{"compound": "PbCdSeTe", "space_group": "R3m", "system": "+2.4% biaxial strain in the (10-10) plane", "method": "DFT-PBE", "unit-cell parameter c [angstrom]": 21.80, "mass per unit volume [g/cm3]": 7.289, "mean nearest-neighbour (NN) spacing [angstrom]": 2.971, "shortest Te nearest-neighbour distance [angstrom]": 3.042, "largest Te–ligand distance in the first coordination shell [angstrom]": 3.233, "strain perpendicular to the (10-10) plane [%]": -2.320}
{"compound": "Ge4Si3Zr", "space_group": "P3m1, trigonal", "method": "DFT (LDA)", "remark": "doubtful: it includes the strain energy of another functional's geometry", "formation energy per atom [eV/atom]": 0.17}
{"compound": "CuOScTe", "space_group": "Pmm2, orthorhombic", "system": "ε_biax = +2% in the (001) plane", "method": "SevenNet-l3i5 (machine-learned potential)", "volume per atom [A^3/atom]": 19.4}
{"compound": "AgBr2K", "space_group": "P-3m1, trigonal", "system": "3 GPa", "method": "DFT-PBE", "calculated Eg [eV]": 2.39}
{"compound": "CGe8Si7", "space_group": "Cm, monoclinic", "system": "-1.6% axial strain in the [001] direction", "method": "DFT (LDA)", "a-axis length [angstrom]": 12.62, "b lattice parameter [angstrom]": 3.829, "unit-cell parameter c [angstrom]": 13.00, "mass per unit volume [g/cm3]": 4.246, "mean nearest-neighbour (NN) spacing [angstrom]": 2.260, "shortest Ge nearest-neighbour distance [angstrom]": 2.030}
{"compound": "Cu3W4", "space_group": "Fmm2, orthorhombic", "method": "PET-OMat-S (machine-learned potential)", "VRH shear modulus G [GPa]": 61.41, "Hill-averaged Young's modulus [GPa]": 167.9, "VRH Poisson's ratio": 0.367, "polycrystalline P-wave velocity [km s⁻¹]": 4.402, "S-wave velocity of the polycrystalline material [km s⁻¹]": 2.016, "elastic Debye temperature θD [K]": 277.1}
{"compound": "CdO6Sn2Zn", "space_group": "R3, rhombohedral", "system": "ε_biax = +2% in the (10-10) plane", "method": "MACE-MPA-0+D3(BJ) (machine-learned potential)", "strain-induced change in total energy [meV atom⁻¹]": 5.872, "average in-plane stress (tensile positive) [GPa]": 3.595}
{"compound": "CaCu5-type Co5La", "system": "ε_biax = +1% in the (0001) plane", "method": "DFT-PBEsol", "a-axis length [angstrom]": 4.992, "unit-cell parameter c [angstrom]": 3.887, "mass per unit volume [g/cm3]": 8.582, "mean nearest-neighbour (NN) spacing [angstrom]": 2.497, "shortest La nearest-neighbour distance [angstrom]": 2.882, "largest La–ligand distance in the first coordination shell [angstrom]": 3.163, "measured": "unstrained Co5La (P6/mmm): a = 5.11, c = 3.97 Å, density = 8.03 g/cm³ (approximate)"}
{"compound": "Al3Bi2Ga3N4", "space_group": "Cm, monoclinic", "method": "DFT-PBEsol", "volume per atom [A^3/atom]": 15.5}
{"compound": "FeMnSc2Si2", "space_group": "P-4m2, tetragonal", "method": "DFT-PBEsol", "volume per atom [A^3/atom]": 15.2}
{"compound": "rocksalt OSr", "space_group": "Fm-3m, cubic", "method": "B3LYP", "calculated minimum vertical band gap [eV]": 5.435, "measured": "smallest direct gap = 5.79 eV (NaCl structure, 2 K, at X)"}
{"compound": "AlB2-type YB2", "space_group": "P6/mmm", "method": "DFT-PBEsol", "remark": "without LO-TO splitting", "maximum zone-center phonon frequency (no LO-TO splitting) [cm-1]": 622}
{"compound": "B8N7Sb", "space_group": "Fmm2, orthorhombic", "method": "PET-OMat-S (machine-learned potential)", "remark": "doubtful: it includes the strain energy of another functional's geometry", "formation energy per atom [eV/atom]": -0.36}
{"compound": "HgS2Zn", "space_group": "P3m1, trigonal", "method": "DFT-PBEsol", "directionally averaged hole effective mass (harmonic mean) [m_e]": 0.173}
{"compound": "AlGa3N4", "space_group": "Pm, monoclinic", "method": "PET-OMAD-S (machine-learned potential)", "total energy with respect to the Cm configuration with 42% unlike-atom pairs [meV atom⁻¹]": -0.353}
{"compound": "HfZn6Zr", "space_group": "I4mm, tetragonal", "method": "PET-OMat-S (machine-learned potential)", "formation energy per atom [eV/atom]": -0.18}
{"compound": "C2N2NbTi5", "space_group": "C2, monoclinic", "system": "ε_biax = +2% in the (001) plane", "method": "DFT-PBEsol", "mean density of states in a window of roughly ±0.2 eV centred on EF [states/eV per atom]": 0.621, "strain-induced change in total energy [meV atom⁻¹]": 12.72, "average in-plane stress (tensile positive) [GPa]": 8.789}
{"compound": "Ge2Si", "space_group": "Imm2, orthorhombic", "system": "2 GPa", "method": "DFT-PBEsol", "remark": "doubtful", "electron band mass [m_e]": 0.26}
{"compound": "RhRu5", "space_group": "Pmm2, orthorhombic", "method": "optB88-vdW", "mean density of states in a window of roughly ±0.4 eV centred on EF [states/eV per atom]": 0.937}
{"compound": "CuAu-ordered Ga2AsP", "space_group": "P-4m2", "system": "-1.5% biaxial strain in the (001) plane", "method": "r2SCAN+D3(BJ)", "electron band mass [m_e]": 0.33}
{"compound": "tetragonal perovskite O3RuSr", "space_group": "I4/mcm, tetragonal", "system": "ε_biax = +1.5% in the (001) plane", "method": "PET-OMat-S (machine-learned potential)", "strain-induced change in total energy [meV atom⁻¹]": 4.056, "average in-plane stress (tensile positive) [GPa]": 3.377}
{"compound": "Co3GeNi5Si3", "space_group": "Pm, monoclinic", "system": "under +2.25% shear between [001] and [100]", "method": "TPSS", "mean density of states in a window of roughly ±0.4 eV centred on EF [states/eV per atom]": 0.622}
{"compound": "Ag", "space_group": "Fm-3m", "method": "EAM (force field)", "VRH shear modulus G [GPa]": 29.86, "Hill-averaged Young's modulus [GPa]": 81.77, "c11 [GPa]": 124.8, "c12 [GPa]": 93.82, "c44 [GPa]": 46.27, "measured": "shear modulus = 28 GPa (approximate), Young's modulus = 81 GPa, C11 = 124 GPa (fcc, 298 K), C12 = 92 GPa (cubic, 298 K), C44 = 46.1 GPa (single crystal)"}
{"compound": "Al12MoTa2W", "space_group": "Pmmm, orthorhombic", "method": "PET-OMAD-S (machine-learned potential)", "formation energy per atom [eV/atom]": -0.26}